{"formula": "orthorhombic Na2ZnSe2", "sg": "#36", "xc": "r2SCAN+rVV10", "volume [Å³ per atom]": 23}
{"formula": "monoclinic BeTh2O5", "sg": "#8", "xc": "DFT-HSE06", "volume [Å³ per atom]": 13}
{"formula": "fcc YH2", "xc": "r2SCAN+rVV10", "volume [Å³ per atom]": 12, "expt.": "volume 12.02 Å³/atom (diffraction)"}
{"formula": "orthorhombic LiMgSCl", "sg": "#31", "xc": "DFT-r2SCAN", "volume [Å³ per atom]": 22}
{"formula": "orthorhombic SrRhSi", "sg": "#62", "xc": "DFT-r2SCAN", "volume [Å³ per atom]": 20}
{"formula": "monoclinic K4Hf3Se14", "sg": "#15", "xc": "r2SCAN+rVV10", "volume [Å³ per atom]": 28}
{"formula": "rhombohedral BiBrF2", "sg": "#160", "xc": "vdW-DF-cx", "volume [Å³ per atom]": 19}
{"formula": "TiNi3-type ThPd3", "sg": "#194", "xc": "DFT-r2SCAN", "volume [Å³ per atom]": 19}